{"formula": "tetragonal ZnCaRb2F6", "sg": "P4/mmm, No. 123", "xc": "LDA", "volume [Å³ per atom]": 14.8}
{"formula": "TlSe-type GaInSe2", "case": "-3% (100) biaxial strain", "xc": "rVV10", "volume [Å³ per atom]": 25.9}
{"formula": "rhombohedral BiSb", "sg": "R3m, No. 160", "xc": "PBE+D3(BJ)", "volume [Å³ per atom]": 32.3}
{"formula": "rhombohedral Zn2Cd2HgS5", "sg": "R3m, No. 160", "xc": "CHGNet 0.3.0 (machine-learned potential)", "volume [Å³ per atom]": 23.8}
{"formula": "monoclinic Ti3ZrGe4Si4", "sg": "C2, No. 5", "case": "under uniaxial strain of +1% in the [001] direction", "xc": "r2SCAN", "volume [Å³ per atom]": 15.7}
{"formula": "NaCl-type YAs", "experimental value": "volume = 24.21 Å³/atom (diffraction)", "xc": "CHGNet 0.3.0 (machine-learned potential)", "volume [Å³ per atom]": 24.8}
{"formula": "orthorhombic Sn4Pd", "sg": "Ccce, No. 68", "experimental value": "volume = 23.55 Å³/atom (diffraction)", "xc": "PET-OMat-S (machine-learned potential)", "volume [Å³ per atom]": 24.9}
{"formula": "4H-ZnS", "experimental value": "volume = 19.81 Å³/atom (4-layer polytype, diffraction)", "xc": "LDA", "volume [Å³ per atom]": 18.6}